Formula & Space group & experiment & Theory & ε$_{elec}$ from r2SCAN \\
\hline
Sr2SF2 & P-3m1 & - & r2SCAN & 3.03 \\
rocksaline MgMoN$_2$ & - & - & r2SCAN & 11.17 \\
rhombohedral Al$_4$C$_3$ & - & - & r2SCAN & 7.23 \\
grossite CaAl$_4$O$_7$ & - & - & r2SCAN & 2.68 \\
Ra$_3$SiO$_5$ & I4/mcm & - & r2SCAN & 3.58 \\
Bi$_3$SbS$_6$ & P2$_1$/m & - & r2SCAN & 11.48 \\
ZnInAlO4 & Cmcm & - & r2SCAN & 3.68 \\
BaHgSe2 & Pmc21 & - & r2SCAN & 7.03 \\
Mg$_2$GeO$_4$ & Imma & - & r2SCAN & 3.17 \\
Sr3Al2As4 & C2/c & - & r2SCAN & 7.98 \\
Cs$_2$MgBr$_4$ & I4/mmm & - & r2SCAN & 2.87 \\
VSbO4 & Pbcn & - & r2SCAN & 5.29 \\
Si$_2$(CN$_2$)N$_2$ & Aea2 & - & r2SCAN & 3.35 \\
ordered Mg$_{0.25}$Zn$_{0.75}$Te & I$\bar{4}$2m & - & r2SCAN & 6.99 \\
GaAl3O6 & R-3 & - & r2SCAN & 3.28 \\
ScInS$_3$ & Cmc2$_1$ & - & r2SCAN & 6.19 \\
Ba$_4$B$_{11}$O$_{20}$F & Cmc2$_1$ & - & r2SCAN & 2.68 \\
α-Al$_2$O$_3$ & R$\bar{3}$c & electronic permittivity = 3.1 (single crystal, 300 K) & r2SCAN & 3.06 \\
ZnBe$_2$S$_3$ & Cmc2$_1$ & - & r2SCAN & 5.16 \\
NaTaN$_2$ & R$\bar{3}$m & - & r2SCAN & 7.75 \\
Ag2ZnSnS4 & I-4 & - & r2SCAN & 6.76 \\
TlZn3GaO6 & R3m & - & r2SCAN & 4.70 \\
Ca2GeO4 & Pnma & - & r2SCAN & 3.00 \\
Ag3TaS4 & P-43m & - & r2SCAN & 4.41 \\
Cu2MgSiTe3S & Cm & - & r2SCAN & 8.49 \\
BIBO (BiB$_3$O$_6$) & - & electronic permittivity = 2.9 (monoclinic, single crystal, along b, 300 K, polarized IR reflectivity) & r2SCAN & 3.31 \\
RbCu$_2$I$_3$ & Pnma & - & r2SCAN & 3.96 \\
α-NaFeO2-type SrHfN$_2$ & R$\bar{3}$m & - & r2SCAN & 8.57 \\
BiInTe & Pnma & - & r2SCAN & 13.32 \\
ordered Cd$_{0.5}$Zn$_{0.5}$Te & I$\bar{4}$2d & - & r2SCAN & 7.70 \\
CdAl$_2$Sb$_2$Te & P3m1 & - & r2SCAN & 9.40 \\
GaVO$_4$ & I$\bar{4}$ & - & r2SCAN & 2.79 \\